| Crystal | Space group | System | experiment | Method | Remark | Result |
|---|---|---|---|---|---|---|
| Lu₂Sc₂Si₃ (lutetium scandium silicide) | #187 | 2 GPa | - | MACE-MPA-0 (machine-learned potential) | - | volume 24.5 Å³ per atom |
| delta-MoN | #186 | - | MoN (phase not stated): formation enthalpy -70 kJ/mol, or -0.363 eV/atom | PBEsol | - | formation energy -0.64 eV per atom |
| Sc₅AlN₆ (scandium aluminum nitride) | #12 | - | - | PET-MAD-S 1.6+D3(BJ) (machine-learned potential) | - | volume 10.7 Å³ per atom |
| Zr₂TaNbSi₄ (zirconium tantalum niobium silicide) | #10 | - | - | r2SCAN | - | volume 18.2 Å³ per atom |
| Zn₅S₃Se₂ | #160 | biaxial ε∥ = -1.5%, (101̄0) plane | - | LDA | - | lattice constant c 46.30 Å; density 4.944 g/cm³; mean distance to the nearest neighbour 2.312 Å; shortest distance from Se to its first shell of neighbours 2.366 Å; longest distance from Se to its first shell of neighbours 2.395 Å; strain normal to the (10-10) plane 1.296 % |
| InAlBN3 | P3m1 | - | - | PET-OMAD-S (machine-learned potential) | - | volume 10.5 Å³ per atom |
| NiCr₂Se₄ (nickel chromium selenide) | #227 | - | - | PBE | doubtful | formation energy -0.45 eV per atom |
| ZnCdAl₄O₈ (zinc cadmium aluminum oxide) | #216 | - | - | MACE-MPA-0 (machine-learned potential) | - | longitudinal speed of sound in a polycrystal 7.589 km/s; transverse speed of sound in a polycrystal 3.970 km/s; elastic Debye temperature 608.2 K |
| CsLuTi₂O₆ (cesium lutetium titanium oxide) | #38 | - | - | HSE06 | - | theoretical smallest direct gap 4.528 eV |
| AsTaF8 | Cmmm | at 2 GPa | - | HSE06@PBE | - | theoretical smallest direct gap 4.407 eV |
| TiRuO₄ (titanium ruthenium oxide) | #14 | biaxial ε∥ = +2%, (010) plane | - | PBE | - | volume 10.0 Å³ per atom |
| intermetallic Pr₃Ni₆Ga₂ | #229 | - | a = 9.046 Å (Ce3Ni6Si2 type) | PBE | - | lattice constant a 9.086 Å |
| InGa₂N₃ (indium gallium nitride) | #119 | ε_[001] = +1%, uniaxial | - | PBEsol | - | lowest optical phonon at the zone centre (negative if imaginary) 120.4 cm⁻¹ |
| W₂TeO₉ | #65 | 5 GPa | - | PET-OMAD-S (machine-learned potential) | - | volume 14.8 Å³ per atom |
| layered perovskite Li₂SrTa₂O₇ | #139 | - | band gap 3.9 eV (powder, diffuse reflectance) | HSE03 | - | theoretical band gap 3.39 eV |
| TaVS₅ (tantalum vanadium sulfide) | #25 | +2.25% shear deformation between [100] and [010] | - | PBE+D3(BJ) | - | mean distance to the nearest neighbour 2.237 Å; shortest distance from Ta to its first shell of neighbours 2.343 Å; longest distance from Ta to its first shell of neighbours 2.395 Å |
| SnZnTe₂ (tin zinc telluride) | #166 | 2 GPa | - | RPBE | - | volume 27.9 Å³ per atom |
| intermetallic MgAg₃ | #194 | - | - | PBEsol | - | lowest optical phonon at the zone centre (negative if imaginary) 64.38 cm⁻¹ |
| 4H-SiC | - | biaxial ε∥ = +0.5%, (0001) plane | unstrained SiC (R3m): volume 10.35 Å³/atom (diffraction) | revPBE | - | volume 10.8 Å³ per atom |
| PbSi₅Ge₄C₂ | #8 | biaxial ε∥ = +1.5%, (001) plane | - | PET-OMat-S (machine-learned potential) | - | energy relative to the unstrained cell 4.470 meV/atom; mean in-plane stress, positive in tension 2.460 GPa |
| Ge₂TeSe | - | two-dimensional structure | - | PBE | - | ionization energy 4.38 eV |
| GaAl₆NAs₆ | #44 | - | - | PET-OMAD-S+D3(BJ) (machine-learned potential) | without LO-TO splitting | highest zone-center phonon 480 cm⁻¹ |
| HfSnSeS3 | - | sheet, -2% uniaxial strain along a shortest lattice vector | - | PBEsol | - | transverse strain in the plane 0.478 % |
| MgAl₂HfO₆ (magnesium aluminum hafnium oxide) | #155 | - | - | PBEsol | - | hole mass (harmonic mean over directions) 0.793 m_e |
| LuTaP₂Cl₂ | #166 | 6 GPa | - | PBEsol | - | volume 17.7 Å³ per atom |
| intermetallic MnCu₃ | #65 | - | - | SevenNet-0 (machine-learned potential) | not the ground state | lowest optical phonon at the zone centre (negative if imaginary) 67.48 cm⁻¹ |
| Na₂SrSnO₄ (sodium strontium tin oxide) | #187 | - | - | MACE-MPA-0 (machine-learned potential) | - | volume 16.6 Å³ per atom |
| intermetallic SnPb₃ | #115 | lattice parameters set to GePb₃ values | - | LDA | doubtful | mean Fermi velocity 6.669 10⁵ m/s |
| MgCd₃Zn₃Se₇ (magnesium cadmium zinc selenide) | #160 | - | - | PBEsol | - | electron effective mass 0.08 electron masses |
| WZrSSe3 | P3m1 | on the lattice of WMoSSe3 | - | GFN1-xTB (tight binding) | doubtful: the gap is so narrow that the bands may be crossed or inverted | theoretical smallest direct gap 0.440 eV |
| SnGe₂Si₃N₈ | #5 | biaxial ε∥ = -1%, (001) plane | - | WC | - | theoretical band gap 2.30 eV |
| TiSi₃O₈ | #115 | ε_[001] = +2%, uniaxial | - | PBEsol+D3(BJ)-ATM | - | electron effective mass 3.35 electron masses |